| compound | space group | system | method | remark | result | experiment |
|---|---|---|---|---|---|---|
| SiSn | R-3m | - | PBEsol | - | density of electronic states g(E) within roughly 0.2 eV on either side of the Fermi level 0.269 states/eV per atom; average Fermi velocity 4.506 10⁵ m/s; Hill shear modulus 20.33 GPa; Hill-averaged Young's modulus 54.11 GPa; single-crystal elastic constant C11 70.10 GPa; single-crystal elastic constant C12 37.69 GPa | - |
| spinel Co2CuSe4 | Fd-3m | - | PBE | - | density ρ 6.550 g cm⁻³; average nearest-neighbor distance ⟨d_NN⟩ 2.386 Å; a 10.03 Å; ⟨d⟩ from the Se site to its 4 NNs 2.388 Å | - |
| SiGe | Pmm2 | - | GW (G0W0 from PBE) | - | calculated bandgap energy 0.78 eV | Si0.5Ge0.5 (alloy, amorphous): optical gap 1.43 eV (film, hydrogenated a-Si,Ge:H, about 50 at.% Ge, magnetron sputtered, Tauc plot) |
| GeSb2SeTe3 | - | 2D sheet, -2.4% in-plane biaxial strain | PBE | - | calculated bandgap energy 0.45 eV | - |
| GeO2 | R32 | - | PBE | - | calculated direct band gap 3.158 eV | GeO2 (rutile, P42/mnm): band gap 4.68 eV |
| Lu2Si2O7 | C2/m | - | PBE0@PBE | - | calculated direct band gap 7.437 eV | optical gap 7.15 eV (10 K, exciton peak in synchrotron VUV luminescence excitation) |
| VN | Fm-3m | at p = 10 GPa | PBEsol | - | a 4.037 Å; density ρ 6.559 g cm⁻³; average nearest-neighbor distance ⟨d_NN⟩ 2.018 Å; ⟨d⟩ from the V site to its 6 NNs 2.018 Å | VN (B1 rock-salt, Fm-3m) at ambient pressure: density 6.04 g/cm³ (directly measured, not X-ray); VN (NaCl type, Fm-3m) at ambient pressure: a = 4.135 Å (powder, 302 K, X-ray diffraction) |
| Cs2Ge2Cl3Br3 | Cm | - | PBEsol | doubtful | ε(0) 52.1 | - |
| WTiO5 | Pmc21 | biaxial ε_∥ = +2%, (001) plane | PBE | doubtful | directional harmonic mean hole mass ⟨1/m_h*⟩⁻¹ 4.172 m₀ | - |
| SnGeSi6 | P-42m | at p = 0.5 GPa | PBE0@PBE | - | calculated bandgap energy 1.25 eV | - |
| YSc3Al2N6 | C2 | -2% biaxial strain in the (001) plane | PBEsol | - | directional harmonic mean hole mass ⟨1/m_h*⟩⁻¹ 0.414 m₀ | - |
| TaWCN | P3m1 | - | PBEsol | - | K_0 378 GPa | - |
| AlGaAs2 | Cm | +1.6% biaxial strain in (100), no Poisson relaxation | HSE06@PBE | - | calculated bandgap energy 1.49 eV | - |
| ReTaTe4 | P-6m2 | - | optB88-vdW | - | frequency of the lowest Γ-point optical mode (negative values denote imaginary frequencies) 15.57 cm⁻¹ | - |
| Heusler Co2MnGa | Fm-3m | - | PBE | - | frequency of the lowest Γ-point optical mode (negative values denote imaginary frequencies) 221.4 cm⁻¹ | - |
| W4SSe7 | Pm | - | PBE+D3(BJ) | - | density ρ 9.344 g cm⁻³; average nearest-neighbor distance ⟨d_NN⟩ 2.502 Å; a 5.649 Å; lattice parameter b 3.263 Å; c-axis length 12.73 Å; angle between the a and c axes of the conventional cell 90.01 deg | - |